Task: estimate the PBE+U result for layered LiCoO2 (space group R-3m).
Answer: atomic volume 8.3 Å³ per atom
Experiment gives LiCoO2 (R-3m) a volume of 8.06 Å³/atom (diffraction).

Task: estimate the PET-OMAD-S (machine-learned potential) result for HfZrCN (space group Cm) (-0.8% uniaxial strain along [100]).
Answer: atomic volume 12.0 Å³ per atom

Task: estimate the PET-MAD-S 1.6 (machine-learned potential) result for CsCl-type ruthenium monosilicide (space group Pm-3m) (-1.5% biaxial strain in the (110) plane).
Answer: atomic volume 12.1 Å³ per atom

Q: What does LDA give for IrRhCu6 (space group P-6m2) (at 12 GPa)?
A: The atomic volume is 11.1 Å³ per atom.

Q: What does PBEsol give for Re3Sb2S3 (space group P-62m)?
A: The atomic volume is 17.7 Å³ per atom.

Task: estimate the PBE result for Co8GeP5 (space group Cmcm).
Answer: atomic volume 11.5 Å³ per atom

Q: What does PET-MAD-S 1.6 (machine-learned potential) give for AgCu2Sn (space group R-3m) (at 4.5 GPa)?
A: The atomic volume is 15.1 Å³ per atom.

Task: estimate the MACE-MPA-0 (machine-learned potential) result for MnPd (space group R-3m) (remark: not the ground state).
Answer: atomic volume 15.4 Å³ per atom
In the lab, MnPd (P4/mmm) shows a volume of 14.84 Å³/atom (diffraction).

Task: estimate the PBE result for Sc2AlN3 (space group P-3m1) (at 3 GPa).
Answer: atomic volume 10.4 Å³ per atom

Q: What does r2SCAN give for HgZnSSe (space group P3m1)?
A: The atomic volume is 24.3 Å³ per atom.

Task: estimate the PBE result for PbZrO3 (space group Amm2) (-0.8% uniaxial strain along [100]).
Answer: atomic volume 14.9 Å³ per atom
Experimentally, unstrained PbZrO3 (Amm2) has a volume of 14.36 Å³/atom (diffraction).

Task: estimate the r2SCAN+SOC result for TaN (space group P63mc).
Answer: atomic volume 12.9 Å³ per atom
In the lab, TaN (P6/mmm) shows a volume of 11.28 Å³/atom (diffraction).